Simulation summary

PBEsol run on Hf3V2Al3 (P6_3/mcm) finished: density of states within about 0.4 eV of the Fermi energy = 0.895 states/eV per atom
r2SCAN+rVV10 run on GeSSe (P3m1) finished: conduction-band effective mass = 0.31 m_0
PET-OMat-S (machine-learned potential) run on Mn3Fe3Cd2 (P-6m2) (remark: without LO-TO splitting) finished: highest optical phonon frequency at Γ = 237 cm^-1
SCAN run on Li3Ga2 (R-3m) finished: computed energy gap = 0.00 eV
MACE-MPA-0 (machine-learned potential) run on PdAg5Sn2 (Pmm2), +3% biaxial strain parallel to (100) finished: strain energy per atom = 9.120 meV per atom, avg. in-plane stress (+ = tension) = 2.428 GPa
PBE run on alpha-NaFeO2-type SrHfN2 finished: volume = 14.5 Å³ per atom
LDA run on Ge2Ga2Te5 (R3m), +1.5% biaxial strain parallel to (0001) finished: density of states within about 0.2 eV of the Fermi energy = 0.268 states/eV per atom, strain energy per atom = 3.466 meV per atom, avg. in-plane stress (+ = tension) = 1.352 GPa
HSE06@PBE run on Cs2ZrBr3I3 (R3m) finished: computed minimum direct band gap = 3.276 eV
PBEsol run on Ga3P2As (Cc) finished: formation energy per atom = -0.37 eV atom⁻¹
PET-MAD-S 1.6 (machine-learned potential) run on Al2Ta3C5 (C2/m) finished: formation energy per atom = -0.42 eV atom⁻¹
HSE06@PBE run on AlNO4 (P3_221) finished: computed energy gap = 7.77 eV
GFN1-xTB (tight binding) run on ordered InP0.4As0.6 (Cm) (remark: without LO-TO splitting) finished: highest optical phonon frequency at Γ = 338 cm^-1
PBEsol run on ZnSiO3 (Cm), ε_biax = +2% in the (001) plane, all other strains zero (remark: doubtful) finished: harmonic average of the effective mass of holes over crystal directions = 1.445 m_0
PBEsol run on rock-salt InN finished: ρ = 8.510 g/cm³, average nearest-neighbour interatomic distance = 2.325 Å, lattice parameter a = 4.650 Å, mean distance d_avg of the 6 nearest atoms from the In site = 2.325 Å [measured: InN (P63mc): density = 7 g/cm³]
PBE run on VReIrPt (Pmm2), -1.5% biaxial strain parallel to (001) finished: lattice parameter a = 2.684 Å, cell parameter along the b axis = 4.330 Å, c-axis length = 4.862 Å, ρ = 18.35 g/cm³, average nearest-neighbour interatomic distance = 2.668 Å, shortest Pt–neighbor distance in the first coordination shell = 2.673 Å
LDA run on geikielite (MgTiO3) finished: bulk modulus K = 188 GPa [measured: bulk modulus = 161 GPa (single crystal, high-pressure single-crystal X-ray diffraction)]